Simulation summary

MACE-MPA-0 (machine-learned potential) gives orthorhombic Fe4PtNi3 (space group Cmmm, orthorhombic) (uniaxial strain ε = +1% along [010]) a strain energy per atom of 0.677 meV atom⁻¹ and a longitudinal stress in uniaxial tension (+) or compression (−) of 1.797 GPa.
As measured, ZnSiO3 (phase not stated) has a formation enthalpy of -1260 kJ/mol, or -2.612 eV/atom (298 K). GGA-PBEsol predicts that ZnSiO3 (space group Cm) (remark: doubtful: it includes the strain energy of another functional's geometry) has a formation energy of -2.0 eV per atom.
DFT-LDA predicts that tetragonal Pd8In2Se (space group P4/mmm, tetragonal) has an electronic DOS in a window of about ±0.4 eV centered on the Fermi energy of 0.357 states/eV per atom.
r²SCAN gives tetragonal Fe6Co6PtNi (space group P4mm, tetragonal) ((100) biaxial strain, ε = +1%) an electronic DOS in a window of about ±0.4 eV centered on the Fermi energy of 0.547 states/eV per atom, an electron spin polarization in an energy window around EF of -51.47 % and a largest on-site spin moment of 3.130 μ_B.
Experimentally, CaCo2Ge2 (I4/mmm) has a = 4, c = 10.33 Å. GGA-PBEsol gives CaCo2Ge2 (space group I4/mmm) a D_calc of 6.431 g/cm³, a mean nearest-neighbour distance of 2.459 Å, an a-axis lattice constant of 3.915 Å, a unit cell dimension c of 10.21 Å and an average distance from the Co site to its 4 nearest neighbors of 2.305 Å.
r2SCAN+D3(BJ) gives orthorhombic SnF2Br2 (space group Cmmm, orthorhombic) ((010) biaxial strain, ε = -1.2%) an a-axis lattice constant of 4.128 Å, a b lattice parameter of 15.87 Å, a unit cell dimension c of 4.125 Å, a D_calc of 3.892 g/cm³, a mean nearest-neighbour distance of 2.215 Å and a shortest center-to-vertex distance in the Sn coordination polyhedron of 2.062 Å.
GFN1-xTB (tight binding) predicts that GaAlP2 (space group P-4m2) has a mean atomic volume of 22 A^3/atom.
GGA-PBEsol gives thortveitite-type In2Si2O7 a calculated electronic band gap of 2.9 eV.
SCAN gives a sheet of WMoSe4 (+1.5% uniaxial strain in its plane, at right angles to a shortest lattice vector) an ionization potential of 5.4 eV.
optB88-vdW predicts that cubic HfN (space group Fm-3m, cubic) (at the lattice parameters of NbN) has an electronic DOS in a window of about ±0.2 eV centered on the Fermi energy of 0.291 states/eV per atom and an avg. Fermi velocity vF of 11.21 10⁵ m/s.
PET-OMAD-S (machine-learned potential) gives trigonal ScYGaN3 (space group P3m1, trigonal) a compression modulus of 187 GPa.
GGA-PBEsol gives rhombohedral ScTiO3 (space group R3m, rhombohedral) a formation energy of -3.0 eV per atom.
GGA-PBE predicts that rhombohedral LaCeH6 (space group R-3m, rhombohedral) ((11-20) biaxial strain, ε = +1.5%) has an electron spin polarization in an energy window around EF of 99.07 %, a largest on-site spin moment of 0.947 μ_B, a strain energy per atom of 2.352 meV atom⁻¹ and an average in-plane stress (tensile positive) of 2.667 GPa.
As measured, TiCuSn (P63mc) has a = 4.397, c = 6.017 Å (powder). GGA-PBEsol gives hexagonal TiCuSn (space group P6_3mc, hexagonal) an a-axis lattice constant of 4.358 Å, a unit cell dimension c of 5.970 Å, a D_calc of 7.783 g/cm³, a mean nearest-neighbour distance of 2.628 Å, a shortest center-to-vertex distance in the Sn coordination polyhedron of 2.527 Å and a distance from tin to the furthest atom in its first coordination sphere of 3.217 Å.
GGA-PBEsol predicts that hexagonal HfNb5N6 (space group P-6m2, hexagonal) (uniaxial strain ε = +2.4% along [11-20]) has a strain averaged over the two transverse directions of -0.549 %.
PET-OMat-S (machine-learned potential) predicts that orthorhombic YSc2N3 (space group Immm, orthorhombic) has a formation energy of -1.9 eV per atom.
HSE06@PBE gives orthorhombic HfSnO4 (space group Cmmm, orthorhombic) (uniaxial strain ε = +3% along [100]) a calculated minimum direct energy gap of 3.700 eV.
r²SCAN gives tetragonal BaPbNb2O6 (space group P4/mmm, tetragonal) (at the lattice parameters of BaPbTi2O6) a calculated electronic band gap of 0.0 eV.
r2SCAN+rVV10 gives scheelite-type YVO4 (space group I41/a) (remark: doubtful: it includes the strain energy of another functional's geometry) a formation energy of -3.3 eV per atom.
GGA-PBEsol gives trigonal AuCu2Bi3 (space group P-3m1, trigonal) (at the lattice parameters of AuCu2Sn3) an electronic DOS in a window of about ±0.4 eV centered on the Fermi energy of 0.384 states/eV per atom.
HSE06@PBE gives an isolated sheet of SnPbSSe (+2.25% in-plane biaxial strain) (remark: doubtful) a CBM depth below vacuum of 2.8 eV.
optB88-vdW gives tetragonal Pt2NBr (space group P-4m2, tetragonal) a lowest optical phonon frequency at Γ (imaginary shown as negative) of 90.81 cm-1.
rev-vdW-DF2 predicts that orthorhombic CrGaS2Cl2 (space group Pmm2, orthorhombic) (at the lattice parameters of CrGaS2Br2) has a largest on-site spin moment of 2.861 μ_B.
DFT-LDA predicts that monoclinic Ni2Cu3 (space group C2/m, monoclinic) (uniaxial strain ε = -3% along [100]) (remark: doubtful: the average over energy may be far from the value at the Fermi level itself, and can even change the other way) has an electronic DOS in a window of about ±0.2 eV centered on the Fermi energy of 0.804 states/eV per atom.
GGA-PBE gives orthorhombic Zr2CoRuNi2Si4 (space group C222, orthorhombic) a formation energy of -0.8 eV per atom.
GGA-PBE predicts that monoclinic Ti3Si3N8 (space group Pm, monoclinic) has a mean atomic volume of 12 A^3/atom.
r2SCAN+rVV10 predicts that hexagonal IrAl3 (space group P-6m2, hexagonal) (remark: doubtful) has an avg. Fermi velocity vF of 5.695 10⁵ m/s.
r²SCAN predicts that InGaAs2N4 (space group P3m1) (remark: without LO-TO splitting) has a highest-frequency Γ mode without LO–TO splitting of 634 cm-1.
GFN1-xTB (tight binding) gives orthorhombic InGaAlP3 (space group Imm2, orthorhombic) a mean atomic volume of 23 A^3/atom.
PBE0 predicts that tetragonal PbTiO3 ((110) biaxial strain, ε = -1.6%) has a calculated electronic band gap of 3.5 eV.
GGA-PBEsol predicts that Al2PSb (space group R3m) (at 8 GPa) has a mean atomic volume of 22 A^3/atom.
PBE+D3(BJ) gives Sn2S3Se (space group P3m1) (+2% biaxial strain in the (0001) plane) an effective mass of electrons of 0.35 m_e.